formula	symmetry	case	method	remark	result	experimental value
ordered Hg$_{0.5}$Zn$_{0.5}$S(11-20)	P3m1, #156	7.9 Å film	PBE	-	valence band maximum below the vacuum level 5.87 eV	-
iron(II) iodide	-	two-dimensional structure, under +0.5% of biaxial strain in its plane	PW91	not the ground state	DOS within ~0.4 eV of E$_{F}$ 0.964 states/eV per atom; spin polarisation near the Fermi level -97.80 %; largest atomic spin magnetic moment 3.298 Bohr magnetons	-
GeSn$_{2}$N$_{4}$(010)	P2$_{1}$/m, #11	6.6 Å film	r2SCAN	-	surface energy γ 1.75 J/m^2	-
MnP-type palladium monosilicide(100)	Pnma, #62	11.1 Å film	PBEsol	-	work function φ 4.88 eV	-
ordered Ge$_{0.5}$Sn$_{0.5}$SiHfN$_{4}$	Pm, #6	-	PBE	doubtful	hole effective mass (harmonic mean over directions) 1.677 m_0	-
LiCuS(101)	P4$_{2}$/mmc, #131	6.4 Å film	PBEsol	-	surface energy γ 0.31 J/m^2	-
bcc iron(110)	-	4.0 Å film	PBEsol	-	magnetization M 2.63 Bohr magnetons per atom	-
In$_{4}$GaAlN$_{6}$	P3m1, #156	-	LDA	-	unit-cell edge length a 3.362 Å; c-axis length 16.53 Å	-
ordered Ge$_{0.125}$Si$_{0.875}$	R3m, #160	Al-for-Ge substitution (Al$_{Ge}$), 1 in 4	PBEsol	doubtful: it includes the strain energy of another functional's geometry	substitutional energy 0.87 eV	-
In2GaAlN4	Pm	-	HSE06@PBE	-	calculated widest band gap in the vicinity of the Fermi level 1.577 eV; calculated occupied-unoccupied gap 1.577 eV	-
FeCoPd$_{2}$	Pmmm, #47	-	LDA	-	DOS within ~0.2 eV of E$_{F}$ 1.129 states/eV per atom; Fermi velocity averaged over the Fermi surface 2.509 10⁵ m/s; spin polarisation near the Fermi level -72.39 %; largest atomic spin magnetic moment 2.914 Bohr magnetons	-
SrPd$_{2}$BiP(110)	I4mm, #107	8.9 Å film	optB88-vdW	doubtful: it includes the strain energy of another functional's geometry	surface energy γ 0.67 J/m^2	-
W3MoS8	Pmm2	Fe substituting for W (site 2 of 3), 1 in 6	r2SCAN+D3(BJ)	-	unit-cell edge length a 3.172 Å; b lattice parameter 12.30 Å; c-axis length 5.495 Å; average bond length at the dopant site (6 nearest neighbors) 2.358 Å; relative change in mean atomic volume -0.376 %	-
TaWMo$_{2}$	Fm-3m, #225	-	PET-OMAD-S (machine-learned potential)	-	Hill shear modulus 93.85 GPa; Hill-averaged Young's modulus 250.5 GPa; second-order elastic constant C$_{11}$ 412.8 GPa; second-order elastic constant C$_{12}$ 172.6 GPa; second-order elastic constant C$_{44}$ 79.52 GPa	-
ordered CsAg$_{2}$Cl$_{2}$I$_{0.5}$Br$_{0.5}$	Pm, #6	-	PBE	doubtful	hole effective mass (harmonic mean over directions) 2.031 m_0	-
AlB$_{3}$P$_{2}$Sb$_{2}$	Cmm2, #35	neutral vacancy on the Al sublattice (V$_{Al}$), 32-atom cell	r2SCAN	-	average outward displacement of the defect's nearest neighbors -0.243 Å; maximum change in position of a host atom 0.379 Å	-
niobium indium carbide MAX phase	-	Cd-for-In substitution (Cd$_{In}$), 25% Cd	r2SCAN	-	unit-cell edge length a 3.178 Å; c-axis length 14.47 Å; average bond length at the dopant site (12 nearest neighbors) 3.123 Å; relative change in mean atomic volume -0.087 %	-
AgCuF$_{4}$(001)	P2$_{1}$/c, #14	8.6 Å film	PET-MAD-S 1.6 (machine-learned potential)	-	surface energy γ 0.22 J/m^2	-
MoCoAl$_{10}$	R-3, #148	-	r2SCAN	-	DOS within ~0.4 eV of E$_{F}$ 0.454 states/eV per atom	-
wurtzite zinc selenide(10-10)	-	13.8 Å film	HSE06@PBE	-	calculated VBM–CBM gap 2.64 eV	bulk ZnSe (wurtzite, P63mc): band gap 2.8 eV
titanium monosilicide	Cmmm, #65	Zr-for-Ti substitution (Zr$_{Ti}$), 1 in 16	PBE	-	DOS within ~0.4 eV of E$_{F}$ 0.628 states/eV per atom	-
CSi$_{3}$	Pm, #6	Al-for-Si substitution (Al$_{Si}$) (site 9 of 9), 1 in 18	optB86b-vdW	doubtful: it includes the strain energy of another functional's geometry	substitutional energy -0.79 eV	-
V	Im-3m	(311) surface, 4.1 Å film	PBEsol	-	work function φ 3.27 eV	V (Im-3m): work function 4.1 eV (value at 0 K)
tetragonal rutile tin dioxide(110)	-	10.1 Å film	HSE06@PBE	-	valence band maximum below the vacuum level 8.54 eV	SnO2 (rutile, P42/mnm): ionisation energy 8.5 eV
SnSiO4	I41md	-	PBE	doubtful: it includes the strain energy of another functional's geometry	formation energy -1.95 eV per atom	-
TiSn2S3Se3	R3	sheet, 2 layers	PBE+D3(BJ)	-	cleavage energy 0.38 J/m^2	-
CuScAsCl	R3m, #160	-	PBE+D3(BJ)	-	magnetization M 0.13 Bohr magnetons per atom	-
ordered Sc$_{0.5}$Al$_{0.25}$In$_{0.25}$N	Pmm2, #25	-	MACE-MPA-0+D3(BJ) (machine-learned potential)	-	highest zone-center phonon frequency of the computed cell 644.8 cm-1	-
HfWO4	P21	-	PET-MAD-S 1.6 (machine-learned potential)	-	wavenumber of the lowest-lying optical phonon at the Brillouin zone centre (negative if imaginary) 114.4 cm-1	-
C15 SrRh$_{2}$	-	neutral C interstitial defect (C$_{i}$), 24-atom cell, Sr-rich	r2SCAN	doubtful	energy of formation -0.64 eV	-
WMoO$_{5}$(010)	Amm2, #38	3.7 Å film	PET-OMat-S (machine-learned potential)	-	surface energy γ 0.53 J/m^2	-
Li$_{3}$GaIn$_{2}$O$_{6}$	C2/m, #12	-	PBEsol	-	calculated VBM–CBM gap 2.65 eV	-